We ran WC on a nanosheet of HfZrS2Se2 (in-plane strain: +2%, biaxial) and found that its calculated minimum direct energy gap is 0.905 eV.
When paraelectric lithium niobate (space group R-3c, No. 167) (biaxial ε∥ = -2%, (11-20) plane) is calculated with HSE06@PBE, the calculated minimum direct energy gap is 4.513 eV. As measured, unstrained LiNbO3 (R3c) has a smallest direct gap of 3.9 eV (single crystal, 298 K, direct transition).
When trigonal lanthanum yttrium oxide (LaYO3) (space group P3m1, No. 156) (biaxial ε∥ = +3%, (0001) plane) is calculated with GW (G₀W₀@PBE), the calculated minimum direct energy gap is 5.769 eV.
When monoclinic Cd8S5Se3 (space group Pm, No. 6) (+1% [001] uniaxial strain) is calculated with HSE06@PBE, the calculated minimum direct energy gap is 1.745 eV.
When chalcopyrite LiInS2 (space group I-42d) is calculated with PBE0@PBE, the calculated minimum direct energy gap is 3.893 eV. As measured, LiInS2 (Pna21) has a band gap of 3.56 eV (295 K, optical transmittance).
We ran PBE0@PBE on AgHgAsS3 (space group Cc) and found that its calculated minimum direct energy gap is 2.946 eV. Experiment gives it a band gap of 1.9 eV (powder).
We ran HSE on a nanosheet of GeSb2Se2Te2 (+1.5% uniaxial strain along the shortest lattice vector) (remark: doubtful: the step to a band edge, which was taken from another method's bands, may not hold here) and found that its calculated minimum direct energy gap is 0.924 eV.
When PbSi7C8 (space group Pm) is calculated with DFT-LDA, the calculated minimum direct energy gap is 0.989 eV.